Computed values

Q: What does DFT (LDA) give for NiCuTe (F-43m, No. 216)?
A: The volume per atom is 15.7 Å3/atom.

Q: What does vdW-DF2 give for LaAgTe (P4/nmm, No. 129)?
A: The volume per atom is 33.0 Å3/atom.

Q: What does DFT (LDA) give for Lu3YO (Pm-3m, No. 221) (0.5 GPa)?
A: The minimum optical phonon frequency ω_min at the Γ point (imaginary modes negative) is 110.2 cm-1.

Q: What does HSE06+D3(BJ) give for BiScO3 (R-3)?
A: The formation energy is -2.42 eV per atom.

Task: estimate the DFT-HSE06 result for CaZnGa (P63/mmc, No. 194).
Answer: near-Fermi-level density of states (DOS, window half-width ≈ 0.2 eV) 0.378 states/eV per atom, isotropic shear modulus μ (Hill approximation) 37.69 GPa, Young's modulus E in the Hill approximation 88.59 GPa, C11 131.8 GPa, C12 17.93 GPa and C13 26.90 GPa

Q: What does DFT-r2SCAN give for AuInSe2 (P1, No. 1)?
A: The mh* (harmonic average over directions) is 1.107 m_e and the highest zone-center phonon frequency of the computed cell is 236.4 cm-1.

Task: estimate the DFT-PBEsol result for TiPt5P (P4/mmm, No. 123) (using the ScPt5P cell parameters).
Answer: near-Fermi-level density of states (DOS, window half-width ≈ 0.2 eV) 0.609 states/eV per atom

Q: What does DFT-HSE06 give for Pt5Al3 (Cmmm, No. 65) (remark: doubtful: it includes the strain energy of another functional's geometry)?
A: The formation energy is -1.10 eV per atom.
In the lab, Pt5Al3 (Pbam) shows a formation enthalpy of -704 kJ/mol (quoted from the de Boer and Pretorius compilations).

Task: estimate the DFT-r2SCAN result for Ni3CuSn2 (P6/mmm).
Answer: phonon resistivity ρph perpendicular to c at room temperature 14.94 μΩ-cm, phonon-limited electrical resistivity ρc at room temperature 3.719 μΩ-cm, total EPC strength λ 0.131 and electron MFP at room temperature 22.13 nm

Q: What does PET-MAD-S 1.6+D3(BJ) (machine-learned potential) give for SbP5 (Cm, No. 8)?
A: The bulk modulus is 28 GPa.

Task: estimate the r²SCAN+D3(BJ) result for SrHOI (P63mc, No. 186).
Answer: static k value 6.7

Q: What does DFT-r2SCAN give for B19 TiNi?
A: The volume per atom is 13.4 Å3/atom.
As measured, TiNi (P21/m) has a volume of 13.73 Å³/atom (diffraction).